First-principles data

InSbSTe$_2$, freestanding sheet by GGA-PBE => calculated direct gap E$_g$,dir 0.728 eV
monoclinic CdMg$_5$O$_6$ in No. 8 by HSE06@PBE => calculated direct gap E$_g$,dir 3.505 eV
Li3SI in R3 by GW (G₀W₀@PBE) => calculated direct gap E$_g$,dir 5.068 eV
MoTe$_2$, freestanding sheet by HSE => calculated direct gap E$_g$,dir 1.531 eV
hexagonal Sc$_2$InGaO$_6$ in No. 187 by PBE0 => calculated direct gap E$_g$,dir 4.939 eV
trigonal Li$_2$ZrF$_6$ in No. 162, +0.5% (0001) biaxial strain by PBE0@PBE => calculated direct gap E$_g$,dir 10.42 eV
monoclinic GeSi$_2$O$_6$ in No. 5, -2% (001) biaxial strain by HSE06@PBE => calculated direct gap E$_g$,dir 6.898 eV
Ga5AlP6 in C222, +2.4% biaxial strain in the (001) plane, other dimensions held by HSE06@PBE => calculated direct gap E$_g$,dir 2.194 eV
Li7TaO6 in R3, +1.5% uniaxial strain along [0001] by HSE06@PBE => calculated direct gap E$_g$,dir 6.748 eV
rhombohedral In$_3$Al$_2$P$_5$ in No. 160 by LDA => calculated direct gap E$_g$,dir 1.038 eV; vs observed: In3Al2P5 (alloy, P63mc): band gap 2.23 eV (nanostructure, 300 K, photoluminescence)
monoclinic Sn$_6$Ge$_2$SSe$_5$Te$_2$ in No. 6 by PBE0@PBE => calculated direct gap E$_g$,dir 1.959 eV
trigonal GaAlAs$_2$ in No. 156, -2.4% (0001) biaxial strain by HSEsol => calculated direct gap E$_g$,dir 1.703 eV
3C-SiC in F-43m, +1.2% uniaxial strain along [001] by GW (G₀W₀@LDA) => calculated direct gap E$_g$,dir 5.706 eV; vs observed: unstrained SiC (cubic, F-43m): smallest direct gap 6.0 eV (300 K)
rhombohedral Al$_2$PAs in No. 160, +1.5% (0001) biaxial strain by HSE06@PBE => calculated direct gap E$_g$,dir 2.656 eV
orthorhombic W$_3$MoSe$_8$ in No. 44 by GFN1-xTB (tight binding) => calculated direct gap E$_g$,dir 1.472 eV
hexagonal Ge$_3$Si$_3$N$_8$ in No. 174, +1.5% (0001) biaxial strain by PBE0@PBE => calculated direct gap E$_g$,dir 5.145 eV